Cr2Se3 (P63/mcm) by r2SCAN+rVV10 -> mean atomic volume 19 Å^3/atom [experimental value: Cr2Se3 (R-3): volume 19.49 Å³/atom (diffraction)]
YScB4 (#191) by r2SCAN -> mean atomic volume 11 Å^3/atom
KSb4F13 (#87) by HSE06+D3 -> mean atomic volume 16 Å^3/atom [experimental value: volume 16.42 Å³/atom (diffraction)]
Zr2SbN (#194) by r2SCAN+rVV10 -> mean atomic volume 17 Å^3/atom
LiTiNi2 (#225) by PBEsol -> mean atomic volume 12 Å^3/atom
CeNH (P4/nmm) by r2SCAN -> mean atomic volume 14 Å^3/atom
BaRhGe (P4/nmm) by r2SCAN -> mean atomic volume 29 Å^3/atom
ordered MgHf0.5Ti0.5O3 (#146) by r2SCAN+rVV10 -> mean atomic volume 11 Å^3/atom
Na3Tl (#139) by r2SCAN -> mean atomic volume 29 Å^3/atom
HoNb21O54 (P2) by r2SCAN -> mean atomic volume 14 Å^3/atom
ScZrN (#160) by r2SCAN -> mean atomic volume 16 Å^3/atom
Na3BN2 (#136) by r2SCAN -> mean atomic volume 14 Å^3/atom [experimental value: Na3BN2 (P21/c): volume 13.87 Å³/atom (diffraction)]
Zr2PoO6 (#162) by r2SCAN -> mean atomic volume 14 Å^3/atom
ThGe2As4 (Cccm) by r2SCAN -> mean atomic volume 25 Å^3/atom
Y3GaGe2 (#63) by PBE -> mean atomic volume 23 Å^3/atom
Ca2MgGaN3 (#8) by r2SCAN -> mean atomic volume 14 Å^3/atom
Mg3AsN (Cmcm) by r2SCAN+rVV10 -> mean atomic volume 15 Å^3/atom
1T-LiTiS2 (P-3m1) by PBE -> mean atomic volume 16 Å^3/atom [experimental value: volume 16.03 Å³/atom (diffraction)]
Pb2CdO2I2 (#12) by r2SCAN+rVV10 -> mean atomic volume 25 Å^3/atom
MgNi2Si2 (I4/mmm) by r2SCAN -> mean atomic volume 14 Å^3/atom
Tl2SBr6 (#225) by r2SCAN+rVV10 -> mean atomic volume 29 Å^3/atom
LiAgGe2Cl6 (R3) by r2SCAN -> mean atomic volume 27 Å^3/atom
CaZnH4 (#121) by r2SCAN+rVV10 -> mean atomic volume 11 Å^3/atom
HgPSe2S (#2) by rev-vdW-DF2 -> mean atomic volume 25 Å^3/atom
Zr2B2S (P-6m2) by r2SCAN -> mean atomic volume 13 Å^3/atom
Pd4ZnAl3 (#229) by PBEsol -> mean atomic volume 14 Å^3/atom
Cs2TlSbCl6 (#225) by HSE06 -> mean atomic volume 37 Å^3/atom
HgTh2N2Se2 (#115) by HSE06 -> mean atomic volume 22 Å^3/atom
GaSe (gallium(II) selenide) (#12) by r2SCAN+D4 -> mean atomic volume 27 Å^3/atom [experimental value: GaSe (P63/mmc): volume 24.24 Å³/atom (diffraction)]
Ca4Al4Si4H3 (#156) by r2SCAN -> mean atomic volume 18 Å^3/atom
BaAuAs (#63) by r2SCAN+rVV10 -> mean atomic volume 29 Å^3/atom
Li2TiO3 (lithium metatitanate) (#44) by r2SCAN -> mean atomic volume 9 Å^3/atom [experimental value: Li2TiO3 (C2/c): volume 8.86 Å³/atom (diffraction)]